{"compound": "trigonal silver fulminate (AgNCO)", "method": "DFT-LDA", "computed band-gap energy [eV]": 2.83}
{"compound": "AlGaTe3", "space_group": "Cc", "system": "+2% biaxial strain in the (100) plane", "method": "DFT-LDA", "remark": "doubtful: the k-points may have missed a band edge, or a crossing of bands", "computed band-gap energy [eV]": 0.39}
{"compound": "SiCl₄", "space_group": "C2/c, #15", "system": "under 3 GPa", "method": "PET-MAD-S 1.6+D3(BJ) (machine-learned potential)", "lowest optical-branch frequency at the BZ center (negative for an imaginary mode) [1/cm]": 66.24}
{"compound": "Ca₂Al₂S₂Se₃", "space_group": "P3̄m1, #164", "method": "HSEsol", "computed band-gap energy [eV]": 2.03}
{"compound": "ZrSnSe2Te2", "space_group": "P2/m", "method": "M06-SX", "computed band-gap energy [eV]": 0.00}
{"compound": "SrPbSn₂O₆ (strontium lead tin oxide)", "space_group": "R3, #146", "system": "-0.8% strain applied along the [0001] axis", "method": "DFT (r2SCAN)", "volume [A^3/atom]": 15.1}
{"compound": "TiVSi (titanium vanadium silicide)", "space_group": "P4/nmm, #129", "system": "-1% strain applied along the [100] axis", "method": "HSEsol", "computed band-gap energy [eV]": 0.00}
{"compound": "Ga3AlAs2Sb2", "space_group": "R3m", "method": "MACE-MPA-0 (machine-learned potential)", "lowest optical-branch frequency at the BZ center (negative for an imaginary mode) [1/cm]": 40.74}
{"compound": "Ag-Cu compound AgCu₈", "space_group": "I4/mmm, #139", "method": "BEEF-vdW", "computed band-gap energy [eV]": 0.00}
{"compound": "La-Ag-Al compound La₂AgAl₇", "space_group": "P4̄m2, #115", "method": "DFT (r2SCAN)", "electronic density of states near the Fermi level (within about 0.2 eV) [states/eV per atom]": 0.281}
{"compound": "MgO (magnesium oxide)", "space_group": "P4₂/mnm, #136", "method": "DFT (r2SCAN)", "volume [A^3/atom]": 12.3, "observed": "MgO (Fm-3m): volume 9.35 Å³/atom (300 K, diffraction)"}
{"compound": "Zn₃WN₄ (zinc tungsten nitride)", "space_group": "I4̄2m, #121", "method": "GLLB-SC", "computed smallest direct gap [eV]": 3.567}
{"compound": "SiP", "space_group": "P-3m1", "system": "+2% biaxial strain in the (0001) plane, other dimensions held", "method": "r2SCAN+D3(BJ)", "ΔE vs. the undeformed cell [meV/atom]": 10.84, "average in-plane normal stress (+ tensile, − compressive) [GPa]": 4.133}
{"compound": "HfMoGe", "space_group": "Pnma", "method": "SevenNet-0 (machine-learned potential)", "volume [A^3/atom]": 17.4}
{"compound": "Mg2AlNbO6", "space_group": "R3", "method": "DFT (r2SCAN)", "length of lattice vector a [Å]": 5.067, "lattice parameter c [Å]": 13.57, "density ρ [g/cm^3]": 4.367, "mean nearest-neighbour (NN) spacing [Å]": 1.921}
{"compound": "Al₃BN₄", "space_group": "P4̄3m, #215", "method": "DFT-LDA", "average ε_∞": 4.793, "directionally averaged long-wavelength refractive index": 2.189, "refractive index difference n_e − n_o": 0.000}
{"compound": "BaSi₂ (barium silicide)", "space_group": "P6/mmm, #191", "method": "MS-B86bl", "electronic density of states near the Fermi level (within about 0.2 eV) [states/eV per atom]": 0.556, "mean magnitude of the group velocity on the Fermi surface [10⁵ m/s]": 5.837}
{"compound": "Zr-Fe compound Zr₂Fe", "space_group": "I4/mcm, #140", "method": "DFT (r2SCAN)", "length of lattice vector a [Å]": 6.227, "lattice parameter c [Å]": 5.748, "density ρ [g/cm^3]": 7.101, "mean nearest-neighbour (NN) spacing [Å]": 2.698, "average bond length from Fe to its 10 closest atoms [Å]": 2.733, "observed": "a = 6.369, c = 5.591 Å (powder X-ray diffraction)"}
{"compound": "CdTe (cadmium telluride)", "method": "DFT (r2SCAN)", "remark": "without LO-TO splitting", "top zone-centre optical mode [1/cm]": 136, "observed": "highest zone-centre phonon 141 cm⁻¹ (Raman scattering)"}
{"compound": "Ti-Nb-Al compound TiNbAl₄", "space_group": "F4̄3m, #216", "method": "MACE-MPA-0 (machine-learned potential)", "ΔH_f [eV/atom]": -0.33}
{"compound": "Ta-Pd compound TaPd", "space_group": "P4/nmm, #129", "method": "SevenNet-0 (machine-learned potential)", "lowest optical-branch frequency at the BZ center (negative for an imaginary mode) [1/cm]": 85.83}
{"compound": "ScAuAg", "space_group": "I4mm", "system": "-1% uniaxial strain along [110]", "method": "WC", "electronic density of states near the Fermi level (within about 0.2 eV) [states/eV per atom]": 0.375, "mean magnitude of the group velocity on the Fermi surface [10⁵ m/s]": 5.403}
{"compound": "HfTaNb", "space_group": "Imma", "method": "MS1", "electronic density of states near the Fermi level (within about 0.2 eV) [states/eV per atom]": 1.815}
{"compound": "NaInSnO4", "space_group": "I-4", "system": "on the lattice of NaInGeO4", "method": "DFT (PBEsol)", "remark": "without LO-TO splitting", "top zone-centre optical mode [1/cm]": 713}